First-principles data

crystal  symmetry  case  method  remark  result  measured
ordered HgS0.2Te0.8  R3m  -  Stillinger-Weber (force field)  without LO-TO splitting  top zone-centre optical mode 312 cm-1  -
hexagonal close-packed Ru  -  under 4 GPa  WC  -  volume per atom 13.3 Å³/atom  Ru (P63/mmc) at ambient pressure: volume = 13.55 Å³/atom (diffraction)
O5 Ta1 V1  P21/m  under biaxial strain of +1.2% in the (001) plane  PET-MAD-S 1.6 (machine-learned potential)  -  energy difference ΔE with respect to the unstrained lattice 2.166 meV atom⁻¹; mean biaxial stress (tension positive) 2.170 GPa  -
Sb2 Si1 Zn1  P4/mmm  -  vdW-DF  -  E_f 0.48 eV/atom  -
Ag1 Au2 Hf1 Zr5  Fmm2  under biaxial strain of +1.5% in the (001) plane  DFT (r2SCAN)  -  volume per atom 21.2 Å³/atom  -
Bi1 Ge1 Sc1 Te4  Cmme  -  DFT (PBEsol)  -  volume per atom 30.6 Å³/atom  -
ordered SnGe1.5Si0.5N4  Pm  -  DFT (PBE)  -  a-axis lattice constant 8.214 Å; cell length b 3.189 Å; lattice parameter c 8.269 Å; density ρ 5.189 g cm⁻³; mean nearest-neighbor separation 1.851 Å; ∠(a, c) of the conventional cell 118.4 degrees  -
Bi1 Br1 Ca1 Mn1  Pmm2  -  DFT-LDA  not the ground state  magnetization M 1.23 μB per atom  -
Hg1 Sr3  Fm-3m  -  DFT (PBE)  -  density of states within about 0.2 eV of the Fermi energy 0.933 states/eV per atom; ⟨vF⟩ 2.961 10⁵ m/s  -
Ge1 In2 O7 Si1  Cm  under biaxial strain of +2% in the (010) plane  SevenNet-l3i5 (machine-learned potential)  -  volume per atom 13.1 Å³/atom  -
Cu5 Pt1  Cmmm  uniaxial strain ∥ [001]: -2%  DFT (PBEsol)  -  density of states within about 0.2 eV of the Fermi energy 0.314 states/eV per atom; energy difference ΔE with respect to the unstrained lattice 1.554 meV atom⁻¹; σ_uniaxial (tensile > 0) -1.831 GPa  -
Ba3 Nb2 O9 Sn1  P4/mmm  -  DFT (PBEsol)  -  density of states within about 0.4 eV of the Fermi energy 0.193 states/eV per atom  -
C2 Si1 Ti1  P3m1  under biaxial strain of -1% in the (0001) plane  DFT (PBEsol)  -  a-axis lattice constant 3.147 Å; lattice parameter c 10.64 Å; density ρ 3.639 g cm⁻³; mean nearest-neighbor separation 1.927 Å; smallest first-neighbour distance of carbon 1.889 Å; longest C–X distance (X = first-shell neighbor) 2.074 Å  -
trigonal Ge2Bi2Te5  -  under biaxial strain of -0.5% in the (0001) plane  rev-vdW-DF2  -  calculated band-gap energy 0.56 eV  -
Al7 Pd3  Im-3m  -  EAM (force field)  -  lowest q = 0 optical phonon frequency ν_opt (minus sign if imaginary) -68.95 cm-1  -
theta-Al2O3  -  +3% shear, axes [010] and [100]  DFT (PBEsol)  -  hole effective mass (harmonic mean over directions) 3.972 m₀  -
ZrGe2  Fddd  -  DFT (PBEsol)  -  volume per atom 17.6 Å³/atom  ZrGe2 (Cmcm): volume = 17.78 Å³/atom (diffraction)
β-brass (CuZn)  Pm-3m  -  DFT (PBE)  -  density of states within about 0.2 eV of the Fermi energy 0.253 states/eV per atom  -
In2 Ni3 Pd1  P-6m2  under biaxial strain of -1.5% in the (0001) plane  DFT (PBEsol)  -  a-axis lattice constant 4.969 Å; lattice parameter c 4.349 Å; density ρ 9.147 g cm⁻³; mean nearest-neighbor separation 2.512 Å; smallest first-neighbour distance of indium 2.484 Å; longest In–X distance (X = first-shell neighbor) 2.869 Å  -
Al1 In2 N4 Y1  Pm  -  DFT (PBEsol)  doubtful  ⟨ε∞⟩ 8.043  -
FeNiC2O6  R-3  -  DFT-LDA  not the ground state; doubtful: it includes the strain energy of another functional's geometry  E_f -1.36 eV/atom  -
Ga1 In1 O3  C2/m  -  HSE06@PBE  -  calculated band-gap energy 3.03 eV  band gap = 3.3 eV (β-Ga2O3 type, approximate)
As1 Nb1 P3 W1  Cm  -  rev-vdW-DF2  -  volume per atom 16.1 Å³/atom  -
Ge1 Li8 O8 Ti1  Amm2  -  SevenNet-0 (machine-learned potential)  without LO-TO splitting  top zone-centre optical mode 740 cm-1  -
Ga2 Ni1 S2 Se2  C2  -  DFT (PBEsol)  -  density ρ 4.749 g cm⁻³; mean nearest-neighbor separation 2.268 Å; a-axis lattice constant 7.515 Å; cell length b 10.38 Å; lattice parameter c 5.256 Å; ∠(a, c) of the conventional cell 134.2 degrees  -
Rb3TiF7  P4/mbm  -1.5% uniaxial strain along [100], other dimensions held  DFT (PBE)  doubtful: the differences between the cells may be largely numerical noise or rounding  hole effective mass (harmonic mean over directions) 4.870 m₀  -
Zr10Pb7  P-31m  -  BLYP  -  density of states within about 0.4 eV of the Fermi energy 0.694 states/eV per atom  -
w-BAs  -  under biaxial strain of +1.2% in the (0001) plane  DFT (PBEsol)  -  lattice strain Δd/d0 of the (0001) planes -0.171 %  -
antifluorite Na2Se  -  uniaxial strain ∥ [001]: -2%  MACE-MPA-0 (machine-learned potential)  -  volume per atom 26.5 Å³/atom  unstrained Na2Se (Fm-3m): volume = 26.31 Å³/atom (diffraction)
Pd1 Pt1 Se2  C2/m  lattice parameters set to PdPtTe2 values  PBE+D3(BJ)  -  mean nearest-neighbor separation 2.505 Å; Se-site bond length averaged over the 3 nearest neighbours 2.518 Å  -
As3 Ga1 Y2  P-6m2  -  DFT (PBEsol)  -  volume per atom 22.7 Å³/atom  -
ordered Cd0.5Zn0.5SiS3  R3  +2.25% shear, axes [11-20] and [1-100]  HSE06@PBE  -  calculated Eg^dir 2.411 eV  -